First-principles data

CaZnF4 in Cmmm by vdW-DF-cx => volume 13.9 Å³/atom; vs expt.: CaZnF4 (I41/a): volume 13.00 Å³/atom (diffraction)
MgAlB4 in Immm, (100) surface, 6.1 Å film by PBEsol => surface energy 2.72 J/m2
LuYB8 in Pmc2_1 by MACE-MPA-0 (machine-learned potential) => shear modulus (Hill average) 122.8 GPa, Young's modulus (Hill average) 303.0 GPa, highest zone-centre vibration of the computed cell 1230 cm⁻¹
Cd2ZnSeTe2(11-20) slab in P3m1, 8.8 Å film by r2SCAN (remark: doubtful: it includes the strain energy of another functional's geometry) => surface energy 0.28 J/m2